Simulation summary

[r2SCAN+rVV10] Cs2Se (space group Fdd2): V/N = 46.0 Å3/atom
[DFT-r2SCAN] Co2Gd2Ba4O11 (space group C2): V/N = 16.8 Å3/atom
[DFT-PBE] ZrNa2I6 (space group Fd-3m): V/N = 80.4 Å3/atom
[DFT-r2SCAN] Cu3Mn3GeP2 (space group P-62m): V/N = 13.7 Å3/atom
[DFT-PBE] Mo6BaSe6S2 (space group R-3): V/N = 22.1 Å3/atom
[r2SCAN+rVV10] TeO2 (space group P42/ncm): V/N = 17.1 Å3/atom [observed: TeO2 (P41212): volume 14.70 Å³/atom (diffraction)]
[DFT-r2SCAN] RhFeSr2O6 (space group R-3m): V/N = 12.4 Å3/atom
[r2SCAN+rVV10] NaInPo2 (space group I-42d): V/N = 40.0 Å3/atom
[r2SCAN+rVV10] GaZn2CuSe4 (space group P-42c): V/N = 21.9 Å3/atom
[DFT-PBE] NaLuO2 (space group P63/mmc): V/N = 13.7 Å3/atom
[DFT-r2SCAN] Fe2PbBaO6 (space group P4/mmm): V/N = 11.9 Å3/atom
[r2SCAN+rVV10] PbTaO4 (space group P2/c): V/N = 13.4 Å3/atom